DFT results

| crystal | space group | case | measured | method | remark | theoretical band gap [eV] |
|---|---|---|---|---|---|---|
| SrCaRu4Ga10 | C2/m | - | - | LDA (VWN) | - | 0.00 |
| (11-20) BaCu2Se2 surface | P-3m1, trigonal | slab thickness = 4.2 Å | bulk BaCu2Se2 (Pnma): band gap = 1.8 eV (powder, 295 K, diffuse reflectance) | GGA-PBEsol | - | 1.19 |
| (110) Zr2TiAl surface | Fm-3m, cubic | slab thickness = 9.5 Å | - | HSE06 hybrid DFT | - | 0.00 |
| (110) Cs2Ni3S4 surface | Fmmm, orthorhombic | slab thickness = 10.1 Å | - | HSE06 hybrid DFT | doubtful: the run may have ended in a false, metastable or unconverged electronic or spin state | 0.00 |
| (100) CuAl2-type Ta2Ni surface | - | slab thickness = 6.2 Å | bulk Ta2Ni (C16, I4/mcm): band gap = 0 eV (a metal, no gap) | HSE06 hybrid DFT | - | 0.00 |
| Hf2NiGeSi | C2/m | (010) surface, 3.9 Å film | - | HSE06 hybrid DFT | - | 0.00 |
| ZrTiPt2Si2 | Pmc21, orthorhombic | - | - | PBEsol+DMFT | - | 0.00 |
| Mg5STe4 | I-4m2 | - | - | GGA-PBEsol | - | 2.14 |
| (110) ScHfIr2 surface | P4/mmm, tetragonal | slab thickness = 6.6 Å | - | HSE06 hybrid DFT | - | 0.00 |
| vanadium(IV) oxide(R) | - | - | VO2 (monoclinic, P21/c): optical gap = 0.62 eV (semiconducting phase, just below the 340 K transition, optical measurements) | HSE03 | - | 0.00 |
| LaAuAs | P3m1, trigonal | - | - | HISS | - | 0.00 |
| Y5Sc4In4 | I4/m | (101) surface, 4.4 Å film | - | HSE06 hybrid DFT | - | 0.00 |
| Y4CBi2 | Fmmm, orthorhombic | - | - | HSEsol+SOC | - | 0.00 |
| (11-20) CuTiGe surface | P63mc, hexagonal | slab thickness = 8.1 Å | - | HSE06 hybrid DFT | - | 0.00 |
| (010) Ni3AgSn2Bi surface | Cm, monoclinic | slab thickness = 8.3 Å | - | HSE06 hybrid DFT | - | 0.00 |
| FePt2Au | - | thin film exposing the (11-20) face, ≈8-Å-thick layer | - | HSE06 hybrid DFT | - | 0.00 |
| IrCo2 | P-6m2, hexagonal | - | - | HSE06 hybrid DFT | not the ground state | 0.00 |
| Ag6AsPO8 | R3, rhombohedral | - | - | HSE06 hybrid DFT | doubtful | 1.51 |
| Mg2HfPt3 | P-3m1, trigonal | - | - | rev-vdW-DF2 | - | 0.00 |
| (100) B19 TiPd surface | Pmma, orthorhombic | slab thickness = 6.8 Å | - | HSE06 hybrid DFT | - | 0.00 |
| (101) Y2Sc4Sn3O2 surface | I4/mmm, tetragonal | slab thickness = 12.8 Å | - | HSE06 hybrid DFT | - | 0.00 |
| InGa4AlSb6 | Cm | (010) surface, 13.1 Å film | - | HSE06 hybrid DFT | - | 1.32 |
| (10-10) Fe2Rh3Cu surface | P-3m1, trigonal | slab thickness = 3.6 Å | - | HSE06 hybrid DFT | - | 0.00 |
| Pb2Sn2SeS2Te | Amm2 | - | - | PBE0-1/3 | - | 1.28 |
| (100) AgBGeO4 surface | I-4, tetragonal | slab thickness = 9.7 Å | - | GGA-PBEsol | - | 1.37 |
| Ga5AlP2As4 | Cm, monoclinic | - | - | HSE06 hybrid DFT | - | 1.92 |
| MgZn3Cd2S2Se4 | Cm, monoclinic | - | - | GGA-PBEsol | - | 1.08 |
| zinc monoxide (ZnO) | R3m, rhombohedral | (11-20) slab, slab thickness = 9.7 Å | bulk ZnO (phase not stated): band gap = 3.35 eV (bulk literature value) | HISS | - | 3.70 |
| (010) Cs2AgNbS4 surface | Fddd, orthorhombic | slab thickness = 17.6 Å | - | GGA-PBEsol | - | 1.62 |
| (110) Ag2PdSnF8 surface | P-1, triclinic | slab thickness = 7.5 Å | - | HSE06 hybrid DFT | - | 3.12 |
| Hf2ZrTiN4 | P3m1 | - | - | HSE06 hybrid DFT | - | 0.00 |
| Rh3Sn4 | R-3m, rhombohedral | - | - | HSE06 hybrid DFT | - | 0.00 |